Calculated properties

Crystal  Symmetry  System  Method  Remark  Result  expt.
CsGeI3  No. 160  -  DFT (LDA)  doubtful  cell volume per atom 37.8 Å³ per atom  volume 42.79 Å³/atom (293 K, diffraction)
FeCoPtRh  Pmmm  -  WC  -  density of states within about 0.2 eV of the Fermi energy 1.194 states/eV per atom; average v_F 2.902 10⁵ m/s; spin polarization around the Fermi energy 0.59 %; largest single-site spin moment (m_max) 2.868 μB  -
PtIrGeSi  No. 31  -  DFT (PBEsol)  -  cell volume per atom 15.1 Å³ per atom  -
Sc2Ge2S5  No. 164  -  DFT (r2SCAN)  -  computed lowest direct bandgap 1.111 eV  -
CeN2  No. 225  at 6 GPa  DFT (PBEsol)  -  density of states within about 0.2 eV of the Fermi energy 0.876 states/eV per atom; average v_F 3.352 10⁵ m/s  -
CoPdNi2  No. 160  -  DFT (PBEsol)  -  density of states within about 0.2 eV of the Fermi energy 1.280 states/eV per atom; average v_F 2.821 10⁵ m/s; spin polarization around the Fermi energy -71.25 %; largest single-site spin moment (m_max) 1.780 μB  -
TiMo2PtS8  P3m1  +1% biaxial strain in the (0001) plane  GFN1-xTB (tight binding)  doubtful: it relaxed to a cell whose proportions differ from the given one's by over 8%  computed band gap 0.00 eV  -
InBPAs  No. 25  -  PET-OMat-S (machine-learned potential)  -  ΔE relative to the Pm configuration -5.188 meV per atom  -
plattnerite (PbO2)  -  -  DFT (PBE)  -  cell volume per atom 14.8 Å³ per atom  volume 13.87 Å³/atom (diffraction)
SnGeO3  No. 12  +1.5% biaxial strain in the (001) plane  rev-vdW-DF2  -  conduction-band effective mass 0.44 m0  -
Cu2Sc3GaO8  R-3m  +3% biaxial strain in the (11-20) plane  PBEsol+U  -  magnetization M 0.14 μ_B/atom  -
Ga2PAs  P-4m2  on the lattice of In2PAs  GFN1-xTB (tight binding)  -  minimum optical phonon frequency ω_min at the Γ point (imaginary modes negative) 81.92 cm-1  -
IrNbS  No. 31  -  DFT (LDA)  -  density 10.10 g/cm^3; mean distance to the closest neighbouring atom 2.391 Å; unit cell dimension a 3.992 Å; cell length b 5.125 Å; cell parameter along the c axis 5.096 Å; Nb-site bond length averaged over the 4 nearest neighbours 2.515 Å  -
FeCoB2  No. 11  -  DFT (PBE)  -  density of states within about 0.2 eV of the Fermi energy 0.651 states/eV per atom; spin polarization around the Fermi energy -66.58 %; largest single-site spin moment (m_max) 1.098 μB  -
BeF2  No. 225  -  DFT (r2SCAN)  -  computed band gap 7.19 eV  -
perovskite YGaO3  -  -  MACE-MPA-0 (machine-learned potential)  -  minimum optical phonon frequency ω_min at the Γ point (imaginary modes negative) 103.3 cm-1  -